Crystal & Space group & Case & Method & Remark & Result & experiment \\
\hline
Sc2Co3Al & R-3m & Cd substituting for Al, 1 in 4 & r²SCAN & - & spin polarization near the Fermi level -23.92 %; M_tot per cell 15.59 μ_B; max. atomic spin moment m_s 1.665 μ_B & - \\
HfCoAl2 & P4/mmm, No. 123 & Zr substitutional on Hf (Zr_Hf), 1 out of 8 & r²SCAN+rVV10 & doubtful & spin polarization near the Fermi level -13.89 %; M_tot per cell 6.539 μ_B & - \\
Co2RhPd12 & C2/m, No. 12 & - & HSE06 & - & spin polarization near the Fermi level -55.89 %; max. atomic spin moment m_s 2.456 μ_B & - \\
V3Mn2Fe & P4/mmm, No. 123 & Cr substitutional on Mn (Cr_Mn), 1 out of 8 & r²SCAN & doubtful & spin polarization near the Fermi level 12.48 %; M_tot per cell 4.569 μ_B; max. atomic spin moment m_s 2.851 μ_B & - \\
MnNi3 & I4/mmm, No. 139 & (100) facet, film thickness 3.5 Å & PBEsol & not the ground state; doubtful & spin polarization near the Fermi level -63.58 % & - \\
Ru3Co5Si8 & R3, No. 146 & Pt substitutional on Co (Pt_Co) (next to 7 Si), 1 out of 10 & BLYP & - & spin polarization near the Fermi level -7.48 %; M_tot per cell 1.573 μ_B; max. atomic spin moment m_s 0.297 μ_B & - \\
NbW2SnS8 & P3m1, No. 156 & Cr substitutional on W (Cr_W) (site 2 of 2), 1 out of 6 & rVV10 & - & spin polarization near the Fermi level -3.21 %; max. atomic spin moment m_s 0.414 μ_B & - \\
PtNiO2 & - & (11-20)-oriented film, thickness t ≈ 7 Å (ordered-cell indices) & r²SCAN & not the ground state; doubtful & spin polarization near the Fermi level 67.28 % & - \\
Co2PtNi3 & R-3m, No. 166 & (0001) facet, film thickness 6.2 Å & PBEsol & doubtful & spin polarization near the Fermi level -73.85 % & - \\
Ru6NiCu2Al5 & P4mm, No. 99 & Fe substitutional on Ru (Fe_Ru) (site 3 of 6), 16.7% Fe substitution & r²SCAN & doubtful & spin polarization near the Fermi level -23.62 % & - \\
Y2V2O7 & Fd-3m, No. 227 & - & MS0 & - & spin polarization near the Fermi level 100 %; max. atomic spin moment m_s 1.008 μ_B & - \\
L21 CeCu2In & - & - & r²SCAN & doubtful & spin polarization near the Fermi level 47.83 %; max. atomic spin moment m_s 0.748 μ_B & ordered moment = 0.4 μB (single crystal, for Ce, neutron scattering) \\
CoAgCu4 & P4mm, No. 99 & (110) facet, film thickness 5.5 Å & r²SCAN & doubtful & spin polarization near the Fermi level -8.94 % & - \\
Ta2VPd9 & P4/mmm & neutral Pd vacancy (site 2 of 4), 24-atom cell & r²SCAN & not the ground state & spin polarization near the Fermi level 29.65 %; M_tot per cell 6.104 μ_B; max. atomic spin moment m_s 2.424 μ_B & - \\
CoPtZn2 & Fm-3m, No. 225 & (110) facet, film thickness 8.3 Å & HSE03 & doubtful & spin polarization near the Fermi level -6.50 % & - \\
Ni8Ge & I4/mmm, No. 139 & neutral missing Ni atom (v_Ni) (next to 2 Ge and 10 Ni), calculated in a cell of 27 atoms & BEEF-vdW & doubtful: the average over energy may be far from the value at the Fermi level itself, and can even change the other way & spin polarization near the Fermi level -35.07 % & - \\